DFT results

Task: estimate the CHGNet 0.3.0 (machine-learned potential) result for Si2GeSn (space group P-4m2) (+1% biaxial strain in the (001) plane).
Answer: strain-induced change in total energy 0.831 meV atom⁻¹ and mean biaxial stress (tension positive) 0.384 GPa

Task: estimate the DFT-PBEsol result for NbP (space group P-6m2).
Answer: density of states within about 0.2 eV of the Fermi energy 0.250 states/eV per atom, Fermi-surface average of v<sub>F</sub> 3.210 10⁵ m/s, arithmetic mean of the Voigt and Reuss shear moduli 120.5 GPa, Young's modulus (Voigt–Reuss–Hill average) 301.1 GPa, elastic stiffness coefficient c<sub>11</sub> 280.3 GPa and elastic stiffness coefficient c<sub>12</sub> 121.0 GPa

Task: estimate the PET-OMAD-S (machine-learned potential) result for NiB (space group Pnma).
Answer: volume 7.9 Å³ per atom
Measurements on NiB (Cmcm) find a volume of 8.02 Å³/atom (diffraction).

Task: estimate the GW (G₀W₀@PBE) result for NaMgAs (space group P4/nmm).
Answer: calculated band gap 1.88 eV

Task: estimate the GW (G₀W₀@PBE) result for Nowotny–Juza LiZnAs.
Answer: calculated band gap 1.44 eV
As measured, LiZnAs (F-43m) has a band gap of 1.51 eV (300 K, optical absorption edge).

Q: What does DFT-PBE give for Co<sub>2</sub>P (space group Fm-3m, no. 225)?
A: The heat of formation is -0.52 eV per atom.
In the lab, Co2P (anti-PbCl2 type, Pnma) shows a formation enthalpy of -179.9 kJ/mol (from red phosphorus).

Task: estimate the DFT-r2SCAN result for TiAl (space group Pnma, no. 62).
Answer: volume 16.1 Å³ per atom

Q: What does DFT-PBEsol give for β-Sn (space group I41/amd)?
A: The basal-plane resistivity due to electron-phonon scattering at room temperature is 8.586 μΩ·cm, the 300 K lattice-scattering resistivity along c is 13.83 μΩ·cm, the electron-phonon interaction constant lambda is 0.776 and the mean free path l<sub>e</sub> of conduction electrons at room temperature is 9.145 nm.
As measured, it has a resistivity of 9.013 μΩ cm (in the basal plane, 273 K), a resistivity of 13.1 μΩ cm (single crystal, along c, 298 K) and an electron–phonon coupling constant of 0.6 (by McMillan's formula, inverted McMillan formula from Tc and the Debye temperature).